Simulation summary

the thortveitite-type In2Ge2O7(1 1 0) surface (C2/m) (16.0-Å-thick slab) was studied in optB86b-vdW, where its ionisation energy equals 7.55 eV.
Within PET-OMat-S (machine-learned potential), the B1 InN(0 0 1) surface (7.0-Å-thick slab) is found to have a surface energy of 0.67 J m-2.
Within GGA-PBEsol, a neutral P antisite on the Fe site in a sheet of FePS3 (simulation box of 30 atoms) is found to have a net spin magnetisation per cell of 1 μB and a maximum spin magnetic moment on a single atom of 0.080 μB.
Within r²SCAN, the ordered Mg0.75Zn0.25O(1 1 0) surface (P4/mmm) (4.2-Å-thick slab) is found to have an electron affinity of 2.13 eV.
Al-site Ga in 2H delafossite CuAlO2 (-1% biaxial strain in the (0001) plane, 1/8 doping) was studied in GGA-PBEsol, where its unit-cell parameter a equals 2.821 Å, its unit cell dimension c equals 11.36 Å, its doped-site bond distance d_avg, averaged over the 6 nearest neighbours equals 1.953 Å and its ΔV_atom/V_atom equals 0.370 %.
Measurements on Mo (Im-3m) find a volume of 15.59 Å³/atom (diffraction). Within GGA-PBE, Mo is found to have an average volume per atom of 15.8 Å³/atom.
BeCdSn2P4 (I-4) was studied in r2SCAN+D3(BJ) (remark: doubtful), where its mean electronic dielectric constant ε∞ equals 10.29 and its long-wavelength refractive index n∞ averaged over polarisation directions equals 3.207.
Within PBE+D3(BJ), Sn substituting for As (site 2 of 5) in Al6As5Sb (P3m1) (1 in 20) (remark: doubtful: it includes the strain energy of another functional's geometry) is found to have an energy of substitution of 2.03 eV.
Within GGA-PBEsol, the (100) surface of SrPbHf2O6 (I-42m) (11.4 Å film) is found to have a surface energy of 1.28 J m-2.
the ordered Cs0.5Rb0.5(1 1 0) surface (Pm-3m) (8.1-Å-thick slab) was studied in LDA, where its surface energy equals 0.21 J m-2.
Ge-site B in Ge2As2Te5 (P-3m1) (sublattice concentration 1/8) was studied in rev-vdW-DF2, where its unit-cell parameter a equals 4.133 Å, its unit cell dimension c equals 16.79 Å, its doped-site bond distance d_avg, averaged over the 6 nearest neighbours equals 2.807 Å and its ΔV_atom/V_atom equals -0.102 %.
Within LDA, a neutral Se vacancy in PdSe2 (Pbca) (24-atom cell) is found to have an electronic density of states near the Fermi level (within about 0.4 eV) of 0.586 states/eV per atom.
Within GGA-PBEsol, Sr2Pd3AuGe4 (C222) is found to have an E_f of -0.68 eV/atom.
Within GGA-PBEsol, the Ag(0 0 1) surface (18.2-Å-thick slab) is found to have an electronic density of states near the Fermi level (within about 0.2 eV) of 0.263 states/eV per atom.
Within EAM (force field), Co2Cu2Al (Imm2) (remark: doubtful: it relaxed to a cell whose proportions differ from the given one's by over 8%) is found to have a bulk modulus B of 93 GPa.
Within PET-OMat-S (machine-learned potential), the MnS(1 1 0) surface (Fm-3m) (6.8-Å-thick slab) is found to have a surface energy of 0.75 J m-2.